Computed values

Calculations on ScCd [Pm-3m] (with the lattice vectors of AgCd) with AM05 yield a density of states within about 0.2 eV of the Fermi energy of 1.100 states/eV per atom and an average band velocity magnitude at E_F of 3.122 10⁵ m/s.
With PW91, we obtain for Li2MgAg3 [P-3m1] a density of states within about 0.4 eV of the Fermi energy of 0.310 states/eV per atom.
With r2SCAN meta-GGA, we obtain for W2RuCu [I4/mmm] (remark: without LO-TO splitting) a highest-frequency Γ mode without LO–TO splitting of 235 cm^-1.
When unstrained TaN (P-6m2) is measured, the volume is 10.78 Å³/atom (diffraction). With r²SCAN+SOC, we obtain for theta-TaN [P-6m2] (+1.5% uniaxial strain along [0001]) a mean atomic volume of 11 Å^3/atom.